First-principles data

Ni₂Pt₂GeSi₃ (Pm), +1.5% uniaxial deformation along [100], cell otherwise fixed | PET-OMat-S (machine-learned potential) | energy relative to the unstrained cell: 2.192 meV/atom | uniaxial stress, positive in tension: 3.265 GPa
VRbF₃ (Pm3̄m) | PBE | net magnetic moment: 0.00 μB per atom
In₂GaBN₄ (Pm) | PBE | hole mass (harmonic mean over directions): 0.239 m_e
InYN₂ (R3̄m) | PBEsol | hole mass (harmonic mean over directions): 0.610 m_e
BePr3PS4 (P-43m) | PET-OMat-S (machine-learned potential) (remark: without LO-TO splitting) | highest zone-center phonon frequency: 550 cm⁻¹
YSc₂N₃ (P3̄m1) | LDA | density of states within about 0.2 eV of the Fermi level: 0.031 states/eV per atom
SnSiO₄ (Cmmm), (010) biaxial strain, ε = +1.5% | rigid-ion Morse (force field) | energy relative to the unstrained cell: 9.367 meV/atom | mean in-plane stress, positive in tension: 9.616 GPa
SnRuSr₂O₆ (P4/mmm), at 2 GPa | PET-OMat-S (machine-learned potential) (remark: not the ground state) | volume: 13.1 Å³ per atom
TiZrCa₂O₆ (I4/m) | PBE | formation energy: -3.18 eV per atom
Zr₄GeO₁₀ (R3̄m) | rigid-ion Morse (force field) | bulk modulus: 295 GPa
GeTiO3 (Pm-3m) | PBE (remark: doubtful) | mean electron effective mass: 0.28 electron masses
CoRuSi₄ (R3̄m), at 4.5 GPa | PBEsol | density of states within about 0.2 eV of the Fermi level: 0.350 states/eV per atom
AlInAsSb (Pmm2) | PBEsol | volume: 28.5 Å³ per atom
TiSiSe₂ (Pmm2), fixed TiSiS₂ cell | rev-vdW-DF2 | mean distance to the nearest neighbour: 2.519 Å | mean distance from the Se site to its first shell of neighbours: 2.534 Å
Cr3Si (Pm-3n), +6.75% shear strain between [110] and [001] | PET-OMat-S (machine-learned potential) | energy relative to the unstrained cell: 23.64 meV/atom | shear stress: 9.684 GPa
TiZrPb₂O₆ (Pmm2), under uniaxial strain of +1% in the [001] direction | LDA | mean electron effective mass: 0.32 electron masses
Sr2AlNbO6 (P4/mmm), -3% biaxial strain in the (100) plane | r²SCAN (remark: doubtful) | hole mass (harmonic mean over directions): 1.264 m_e
diamond cubic Si (Fd-3m) | AM05 | volume: 20.1 Å³ per atom [lab value: volume = 20.02 Å³/atom (298 K, diffraction)]
Sn₃MgO₄ (Pm) | revTPSS | mean electron effective mass: 0.94 electron masses
Td-WTe₂ | LDA (remark: doubtful: it includes the strain energy of another functional's geometry) | formation energy: -0.02 eV per atom [lab value: formation enthalpy = -38 kJ/mol (single crystal, 298.15 K, fluorine combustion calorimetry)]
CrMo₂Zr (P2/m) | PBEsol | formation energy: 0.16 eV per atom
MoHfN₂ (P6̄m2), (0001) in-plane biaxial strain of +2%, no out-of-plane cell relaxation | PBEsol (remark: without LO-TO splitting) | highest zone-center phonon frequency: 515 cm⁻¹
Al8P4Sb3As (R3m), -3% biaxial strain in the (0001) plane | PBEsol | volume: 22.8 Å³ per atom
Zr₂PbBaO₆ (Pmm2), (001) biaxial strain, ε = -1.5% | vdW-DF | energy relative to the unstrained cell: 5.449 meV/atom | mean in-plane stress, positive in tension: -3.654 GPa
wurtzite-derived beta-GaCuO₂, (100) in-plane biaxial strain of -1.5%, no out-of-plane cell relaxation | PBEsol (remark: without LO-TO splitting) | highest zone-center phonon frequency: 690 cm⁻¹ [lab value: unstrained GaCuO2 (rhombohedral delafossite, R-3m): highest zone-centre phonon = 729 cm⁻¹ (Raman spectroscopy)]
Tl2SbBi (P4/mmm) | PBE+D3(BJ) | volume: 29.5 Å³ per atom
MoSiC₂ (P3m1), (0001) biaxial strain, ε = +2.4% | PBE | density of states within about 0.2 eV of the Fermi level: 0.318 states/eV per atom | mean Fermi velocity: 3.276 10⁵ m/s | energy relative to the unstrained cell: 17.63 meV/atom | mean in-plane stress, positive in tension: 9.549 GPa
ZrO₂ (P4₂/nmc), under uniaxial strain of +1.5% in the [001] direction | HSE06@PBE | calculated smallest direct gap: 6.221 eV [lab value: ZrO2 (tetragonal, P42/nmc): smallest direct gap = 5.87 eV (film, nanostructure, 5 nm layers in Al2O3 nanolaminate, Al2O3 absorption subtracted, optical transmission and reflection)]
Mg2Gd2Al (Fdd2) | PBE+U | formation energy: -0.11 eV per atom
rock-salt RbBr (Fm-3m), at 4 GPa | HSE06@PBE | calculated smallest direct gap: 5.872 eV [lab value: RbBr (rock salt, Fm-3m) at ambient pressure: band gap = 7.2 eV (mostly low-temperature values)]
InBaBO₃F₂ (P6̄2c) | PBE+D3(BJ) | mean electron effective mass: 0.51 electron masses
SrCu3Cr4O12 (Im-3) | PBE+U | formation energy: -1.88 eV per atom